Simulation summary

| formula | space group | functional | mean atomic volume [Å^3/atom] | measured |
|---|---|---|---|---|
| Pt3Te2Se4 | C2/m, no. 12 | optB86b-vdW | 22.2 | - |
| rhenium ditelluride (ReTe2) | P-1, no. 2 | r2SCAN+rVV10 | 25.8 | - |
| Au3SBr | R3m, no. 160 | HSE06+D3 | 24.4 | - |
| TcLi2Cl6 | R-3, no. 148 | DFT (r2SCAN) | 22.4 | - |
| HfMoO4(TeO3) | P-3 | r2SCAN+D4 | 16.7 | - |
| Mn2NiCl6 | Pnnm, no. 58 | r2SCAN+U | 21.4 | - |
| TaKTe2 | R-3m, no. 166 | DFT (r2SCAN) | 29.0 | - |
| Tl3SnF5 | I4cm | DFT (PBE) | 24.1 | - |
| iron monoboride (FeB) | I4_1/amd, no. 141 | DFT (r2SCAN) | 8.2 | FeB (Pnma): volume = 8.23 Å³/atom (300 K, diffraction) |
| AgTiF5 | C2 | DFT (r2SCAN) | 15.7 | - |
| Lu2Li2ON2 | R-3m, no. 166 | DFT (r2SCAN) | 11.4 | - |
| potassium manganate (K2MnO4) | Cmcm, no. 63 | r2SCAN+U | 17.6 | K2MnO4 (Pnma): volume = 16.65 Å³/atom (diffraction) |
| SrAgI | Pnma, no. 62 | DFT (r2SCAN) | 33.0 | - |
| AlNa3P2 | Ibam, no. 72 | DFT (PBE) | 22.8 | volume = 22.63 Å³/atom (diffraction) |
| yttrium(III) selenide (Y2Se3) | Immm, no. 71 | r2SCAN+rVV10 | 28.9 | - |
| LuCo4Ge7 | P-43m | DFT (r2SCAN) | 15.4 | - |